Calculated properties

vdW-DF3-opt2 gives CuMg3Zn2 [Amm2] (on the lattice of AgMg3Zn2) a D(E) averaged from about 0.2 eV below to about 0.2 eV above EF of 0.288 states/eV per atom.

HISS predicts that CsCO3 [R-3c] has an atomic volume of 24 A^3/atom.

LDA gives La3OSn [Pm-3m, no. 221] (under biaxial strain of +1.6% in the (001) plane, other dimensions fixed) a lowest optical-branch frequency at the BZ center (negative for an imaginary mode) of 87.72 cm⁻¹.

PBEsol gives TaNiGe2 [P4/mmm] (remark: doubtful: the cell is unstable against strain in DFT) an elastic constant C11 of 67.31 GPa, an elastic constant C12 of 273.7 GPa, an elastic constant C13 of 162.1 GPa, an elastic constant C33 of 205.1 GPa and an elastic constant C44 of 31.38 GPa.

PBEsol predicts that D022 Pd3V [I4/mmm, no. 139] ([100]–[001] shear strain: +3%) has a calculated E_gap of 0.0 eV.

PET-OMat-S (machine-learned potential) predicts that Co2MnPb [Fm-3m, no. 225] has a Voigt–Reuss–Hill shear modulus of 60.52 GPa, an E_VRH of 158.4 GPa, an elastic constant C11 of 187.9 GPa, an elastic constant C12 of 112.9 GPa, an elastic constant C44 of 83.39 GPa and a Poisson's ratio (Hill) of 0.308.

In experiments on LaAl (Cmcm), the band gap is 0 eV (a metal, no gap). LDA gives LaAl [Pm-3m] a calculated E_gap of 0.0 eV.

Experimentally, BaSi2 (Pnma) has a longitudinal speed of sound of 4.1 km/s (measured sound velocity) and a Debye temperature of 260 K. PBEsol predicts that SrSi2-type barium silicide has a polycrystalline longitudinal sound velocity of 4.918 km/s, a polycrystalline transverse sound velocity of 2.846 km/s and a θD from the mean sound velocity of 323.2 K.

PET-MAD-S 1.6 (machine-learned potential) gives Al2AsSb [R3m, no. 160] (uniaxial [11-20] strain of +0.5%) an atomic volume of 26 A^3/atom.

HSE06 predicts that Al4TaY [F-43m, no. 216] has a calculated E_gap of 0.0 eV.

rev-vdW-DF2 gives Al5As2InN4 [R3, no. 146] (remark: doubtful: it includes the strain energy of another functional's geometry) a formation energy per atom of -0.8 eV per atom.

PBEsol gives Ag2AlAsS4 [P1, no. 1] (under biaxial strain of +2.4% in the (001) plane, other dimensions fixed) (remark: without LO-TO splitting) a maximum zone-center phonon frequency (no LO-TO splitting) of 448 cm⁻¹.

LDA gives Se4Tl3V [I-43m, no. 217] a formation energy per atom of -0.5 eV per atom.

PBEsol predicts that AgBi3S6 [P-1, no. 2] has an atomic volume of 24 A^3/atom.

r²SCAN+D4 gives AlBiO4 [P3_121, no. 152] a one-third of the trace of the high-frequency dielectric tensor of 3.872 and a long-wavelength refractive index n∞ averaged over polarisation directions of 1.968.

PET-OMat-S (machine-learned potential) predicts that Ga3AlP3Sb [R3m] has a bulk modulus K of 65 GPa.

PBEsol gives AgCuMg6 [I4/mmm, no. 139] a bulk modulus K of 48 GPa.

PBEsol gives vacancy-ordered double perovskite cesium hexabromozirconate [Fm-3m, no. 225] (remark: doubtful) a directional harmonic mean hole mass ⟨1/mh*⟩⁻¹ of 1.223 mₑ.

N12 gives MgCdZn2O4 [Cmmm] an electron band mass of 0.21 mₑ.

HSE06 predicts that Al5As2P3 [R3m] (-1.5% biaxial strain in the (0001) plane) has a calculated direct band gap of 2.953 eV, an E(ε) − E(0) of 5.810 meV atom⁻¹ and an avg. in-plane stress (+ = tension) of -2.948 GPa.

r2SCAN predicts that Pb3SnTe4 [R-3m, no. 166] (remark: doubtful) has an electron band mass of 0.15 mₑ.

SevenNet-l3i5 (machine-learned potential) gives NiPt2Sc [Cmmm, no. 65] an atomic volume of 15 A^3/atom.

SevenNet-0 (machine-learned potential) gives Cd2CsGaSe4 [I-42m, no. 121] a θD from the mean sound velocity of 145.8 K.

PET-MAD-S 1.6 (machine-learned potential) gives AgBeGeLiS4 [I-4, no. 82] (remark: without LO-TO splitting) a maximum zone-center phonon frequency (no LO-TO splitting) of 571 cm⁻¹.

HSE06 gives BaRh2Sn [R-3m, no. 166] (uniaxial [0001] strain of +0.75%) a D(E) averaged from about 0.2 eV below to about 0.2 eV above EF of 0.395 states/eV per atom, an average vF of 5.997 10⁵ m/s, an E(ε) − E(0) of 0.425 meV atom⁻¹ and an axial stress under uniaxial loading (tensile positive) of 0.595 GPa.

PET-OMat-S+D3(BJ) (machine-learned potential) predicts that Ag2Br3Cl3Na4 [Amm2, no. 38] has an atomic volume of 23 A^3/atom.

PET-OMat-S (machine-learned potential) gives NiV4 [C2/m, no. 12] (-3% biaxial strain parallel to (001)) an atomic volume of 13 A^3/atom.

WC predicts that I5Rb2STa [I4mm, no. 107] (remark: doubtful) has a directional harmonic mean hole mass ⟨1/mh*⟩⁻¹ of 0.861 mₑ.

GFN1-xTB (tight binding) gives GeSiSn2 [Imm2, no. 44] a bulk modulus K of 68 GPa.

HSE06 gives AlCNSi [P3m1, no. 156] (+3% biaxial strain parallel to (11-20)) a calculated direct band gap of 4.651 eV.

r2SCAN gives HgMnS2 [Pmc2_1, no. 26] (remark: not the ground state) a lowest optical-branch frequency at the BZ center (negative for an imaginary mode) of 22.78 cm⁻¹.

r2SCAN predicts that HfSiW [Pnma, no. 62] has a formation energy per atom of -0.7 eV per atom.